DFT results

When orthorhombic calcium ruthenium oxide (CaRuO3) in Cmcm is calculated with PBEsol, the formation energy is -1.89 eV per atom. We ran PBE+D3 on Sb2Se2Te in R-3m (+2% biaxial strain in the (0001) plane) and found that its frequency of the lowest Γ-point optical mode (negative values denote imaginary frequencies) is 56.78 cm^-1. When Sn2PbSi in R3m is calculated with PBE, the cell volume per atom is 33.7 Å^3/atom. When tetragonal ordered CuIn0.5Ga0.5Te2 in I-4 is calculated with PBEsol, the cell volume per atom is 28.1 Å^3/atom. We ran SevenNet-l3i5 (machine-learned potential) on tetragonal ordered SnS0.5Te0.5 in P4/mmm and found that its cell volume per atom is 28.8 Å^3/atom. When tetragonal hafnium niobium nitride (HfNb2N3) in I4/mmm (uniaxial ε_[001] = +2%, ε_⊥ = 0) is calculated with PBEsol, the calculated energy gap is 0.00 eV. We ran PBE on hexagonal platinum silicide (PtSi) in P63mc (remark: doubtful: it includes the strain energy of another functional's geometry) and found that its energy difference ΔE with respect to the Pnma phase is 284.1 meV/atom. We ran r2SCAN on rhombohedral ordered Zn0.5Cd0.5Ga0.5Al1.5O4 in R3m (-0.75% (0001) biaxial strain) and found that its harmonic mean of the directional hole effective masses is 1.041 m_0. When monoclinic CdCoSeTe in Cm (in the CdMnSeTe lattice) is calculated with PBEsol, the average nearest-neighbour interatomic distance is 2.508 Å and the mean bond length between the Co site and its 4 nearest neighbours is 2.556 Å. We ran SevenNet-l3i5 (machine-learned potential) on tetragonal barium zirconium niobium oxide (Ba2ZrNbO6) in P4/mmm and found that its formation energy is -2.98 eV per atom. We ran PET-OMat-S (machine-learned potential) on rhombohedral ordered Mg0.5Cd0.5S in R-3m (+1.5% equibiaxial strain in (0001), other strain components zero) and found that its strain energy is 4.381 meV/atom and its ⟨σ_∥⟩ (tension positive) is 2.335 GPa. When a sheet of HfZrSnS6 is calculated with r2SCAN, the CBM depth below vacuum is 5.89 eV. We ran LDA on wurtzite BN and found that its calculated energy gap is 5.04 eV. As measured, BN (hexagonal, P63/mmc) has a band gap of 5.96 eV (indirect). We ran RPBE on orthorhombic hafnium tantalum titanium silicide (HfTaTi2Si4) in Pmmm (remark: doubtful: it includes the strain energy of another functional's geometry) and found that its formation energy is -0.40 eV per atom. When hexagonal intermetallic NbMnFe4 in P-6m2 is calculated with r2SCAN, the density of electronic states g(E) within roughly 0.4 eV on either side of the Fermi level is 0.536 states/eV per atom, the spin polarization ratio near the Fermi energy is 4.37 % and the largest on-site spin moment is 3.546 μB. We ran PBE on tetragonal lithium titanium molybdenum oxide (Li2TiMoO6) in P4/mmm (remark: doubtful) and found that its density of electronic states g(E) within roughly 0.2 eV on either side of the Fermi level is 0.063 states/eV per atom. We ran PBE on monoclinic lanthanum tantalum iron silicide (LaTaFe4Si4) in C2/m and found that its mean bond length between the Ta site and its 16 nearest neighbours is 3.010 Å. We ran HSE06 on cubic Rb2SiF6 in Fm-3m (uniaxial ε_[001] = +1%, ε_⊥ = 0) and found that its calculated smallest direct gap is 9.071 eV. When tetragonal thorium ruthenium germanide (ThRu2Ge2) in I4/mmm is calculated with PBEsol, the cell volume per atom is 17.8 Å^3/atom. When rhombohedral calcium magnesium sulfide (CaMgS2) in R-3m (in the SrMgS2 lattice) is calculated with PBE (remark: doubtful), the frequency of the lowest Γ-point optical mode (negative values denote imaginary frequencies) is 147.6 cm^-1. We ran PBE on orthorhombic calcium cadmium germanide (Ca2CdGe) in Fmmm and found that its density of electronic states g(E) within roughly 0.2 eV on either side of the Fermi level is 0.346 states/eV per atom. When ZnSiO3 in R32 (+2% biaxial strain in the (0001) plane) is calculated with MACE-MPA-0 (machine-learned potential), the cell volume per atom is 9.5 Å^3/atom. As measured, unstrained ZnSiO3 (C2/c) has a volume of 11.05 Å³/atom (diffraction). We ran vdW-DF-cx on hexagonal palladium bismuth arsenide (Pd2BiAs) in P-6m2 (in the Pd2BiSb lattice) and found that its DOS at E_F is 0.547 states/eV per atom and its avg. Fermi velocity v_F is 6.855 10⁵ m/s. When rhombohedral indium gallium arsenide (In6GaAs7) in R3m is calculated with PBE, the cell volume per atom is 28.8 Å^3/atom. We ran r2SCAN on a sheet of Al4Se3S and found that its average nearest-neighbour interatomic distance is 2.397 Å, its thickness between the outermost atoms is 4.904 Å, its a-axis lattice constant is 3.709 Å, its b lattice parameter is 6.418 Å and its mean bond length between the Al site and its 4 nearest neighbours is 2.456 Å. When trigonal NbHf3Se2Te6 in P3m1 is calculated with rev-vdW-DF2, the calculated energy gap is 0.00 eV. When hexagonal intermetallic Co5Cu in P-6m2 (+3% equibiaxial strain in (0001), other strain components zero) is calculated with SevenNet-0 (machine-learned potential), the strain energy is 30.21 meV/atom and the ⟨σ_∥⟩ (tension positive) is 13.65 GPa. When rhombohedral CuAlAsBr in R3m is calculated with PBE+D2, the density of electronic states g(E) within roughly 0.2 eV on either side of the Fermi level is 0.422 states/eV per atom and the avg. Fermi velocity v_F is 6.022 10⁵ m/s. When WMoSe4 in P-6m2 (+1.2% biaxial strain in the (0001) plane) is calculated with PBE+D3(BJ), the cell volume per atom is 20.2 Å^3/atom. When a sheet of PbSe is calculated with WC (remark: doubtful), the CBM depth below vacuum is 4.54 eV. We ran HSE06@PBE on a sheet of Ga2TeSe (+2% uniaxial strain along a shortest lattice vector) (remark: doubtful) and found that its valence band maximum below the vacuum level is 5.98 eV. We ran SevenNet-0 (machine-learned potential) on monoclinic manganese cobalt arsenide (MnCoAs4) in P2/m (-1% (001) biaxial strain) and found that its cell volume per atom is 15.6 Å^3/atom.